First-principles data

HSE06 hybrid DFT gives Br3N3W2 (space group Pm, #6) (on the lattice of W2N3I3) a calculated band gap of 0.00 eV. HSE06 hybrid DFT gives ordered Zn0.5Cd0.5Sb4 (space group P-1, #2) a calculated band gap of 0.00 eV. HSE06 hybrid DFT predicts that Al2In2NP3 (space group P3m1, #156) (on the lattice of Ga2Al2NP3) has a calculated band gap of 0.28 eV. HSE06 hybrid DFT gives Hg5S2Te4Zn (space group P3m1, #156) a calculated band gap of 0.00 eV. r2SCAN50 predicts that O6S2Sc6Se (space group P-31m, #162) has a calculated band gap of 5.62 eV. DD-PBE0 predicts that BCl5GeH3PSi (space group P21/m, #11) (at 1 GPa) has a calculated band gap of 5.20 eV. PBEsol+DMFT predicts that La2MgMoO6 (space group R-3, #148) has a calculated band gap of 0.35 eV. GW (G0W0 from r2SCAN) gives calcium thioaluminate (CaAl2S4) (space group I422, #97) (+0.8% uniaxial strain along [100]) a calculated band gap of 5.45 eV. In the lab, CaAl2S4 (Fddd) shows an optical gap of 4.83 eV (at 13 K, by optical absorption, on a single crystal).